Ag2 In1 Sc1 (Fm-3m) by DFT (PBEsol) => volume 18.6 Å3/atom; vs lab value: volume = 18.97 Å³/atom (diffraction)
B3 aluminum antimonide, +3% equibiaxial strain in (110) by DFT (PBE) => volume 31.6 Å3/atom; vs lab value: unstrained AlSb (F-43m): volume = 28.86 Å³/atom (diffraction)
CuAu-ordered GaP0.5As0.5, +1.5% equibiaxial strain in (001) by PET-MAD-S 1.6+D3(BJ) (machine-learned potential) => volume 21.5 Å3/atom
ordered PbTe0.75Se0.25 (Pm-3m) by DFT-LDA => volume 31.7 Å3/atom
calcium cyanamide (R-3m), +0.8% equibiaxial strain in (0001) by DFT (PBEsol) => volume 14.4 Å3/atom; vs lab value: unstrained CaCN2 (R-3m): volume = 14.54 Å³/atom (diffraction)
Al2 Ga1 N3 (I-4m2) by DFT (PBEsol) => volume 10.8 Å3/atom
B2AsSb (R3m), at 4 GPa by DFT (PBEsol) => volume 15.3 Å3/atom
B1 calcium selenide, +0.75% strain applied along the [001] axis by DFT (PBE) => volume 26.6 Å3/atom
C2 Ta1 Zr1 (P-6m2) by DFT-LDA => volume 11.9 Å3/atom
rock salt barium telluride by PBE+D3(BJ) => volume 42.3 Å3/atom; vs lab value: volume = 42.62 Å³/atom (diffraction)
B2 cobalt aluminide, +2.25% strain applied along the [110] axis by DFT (PBEsol) => volume 11.4 Å3/atom
β-cristobalite SiO2 (I-42d) by non-SCC DFTB (tight binding) => volume 14.1 Å3/atom; vs lab value: SiO2 (P3221): volume = 12.54 Å³/atom (diffraction)
W2Al3 (I4/mmm) by DFT (PBEsol) => volume 15.2 Å3/atom
ZrNb2CN2 (I4/mmm) by r²SCAN+D3(BJ)+SOC => volume 11.3 Å3/atom
rock salt potassium chloride by PET-OMAD-S (machine-learned potential) => volume 30.4 Å3/atom; vs lab value: volume = 31.08 Å³/atom (298 K, diffraction)
wurtzite CdS (P63mc) by DFT (PBEsol) => volume 24.8 Å3/atom; vs lab value: volume = 25.12 Å³/atom (diffraction)
ZB gallium(III) arsenide, +2.4% strain applied along the [110] axis by vdW-DF-cx => volume 23.2 Å3/atom; vs lab value: unstrained GaAs (F-43m): volume = 22.59 Å³/atom (diffraction)
Hf2Ge (I4/mcm), +1.2% biaxial strain in the (001) plane by BLYP => volume 20.5 Å3/atom
Al1 Mo1 Ni1 W1 (F-43m) by DFT-LDA => volume 13.8 Å3/atom
Cu (Fm-3m) by DFT (PBEsol) => volume 11.3 Å3/atom; vs lab value: volume = 11.81 Å³/atom (diffraction)
fluorite-type PtGa2 (Fm-3m), -1% biaxial strain in the (110) plane by DFT (PBE) => volume 18.0 Å3/atom; vs lab value: unstrained PtGa2 (Fm-3m): volume = 17.21 Å³/atom (diffraction)
Ag1 Pt1 Ru1 Ti1 (F-43m) by DFT (PBEsol) => volume 15.0 Å3/atom
ordered Ta0.75Nb0.25C (Pm-3m) by DFT (r2SCAN) => volume 11.1 Å3/atom
Al1 In1 O3 (R3m) by PET-OMAD-S+D3(BJ) (machine-learned potential) => volume 10.8 Å3/atom
LiNi3H4 (Pm-3m) by DFT (PBEsol) => volume 6.1 Å3/atom
phi-AgIn2, at 1 gigapascals by PET-OMAD-S (machine-learned potential) => volume 21.4 Å3/atom; vs lab value: AgIn2 (I4/mcm) at ambient pressure: volume = 22.17 Å³/atom (diffraction)
antifluorite Rb2Se (Fm-3m) by DFT (r2SCAN) => volume 43.3 Å3/atom; vs lab value: volume = 42.97 Å³/atom (diffraction)
In2NP (P-4m2) by DFT (r2SCAN) => volume 20.2 Å3/atom
Hf1 Pt1 Si1 (F-43m), +0.75% equibiaxial strain in (111) by rSCAN => volume 18.7 Å3/atom; vs lab value: unstrained Hf1 Pt1 Si1 (Pnma): volume = 15.91 Å³/atom (diffraction)
Ge5 Si1 (P3m1) by GFN1-xTB (tight binding) => volume 23.9 Å3/atom
w-aluminum nitride by PET-OMAD-S (machine-learned potential) => volume 10.5 Å3/atom; vs lab value: volume = 10.43 Å³/atom (diffraction)
ordered Ge0.25Si0.75 (P3m1), -2% equibiaxial strain in (0001) by DFT (PBE) => volume 20.6 Å3/atom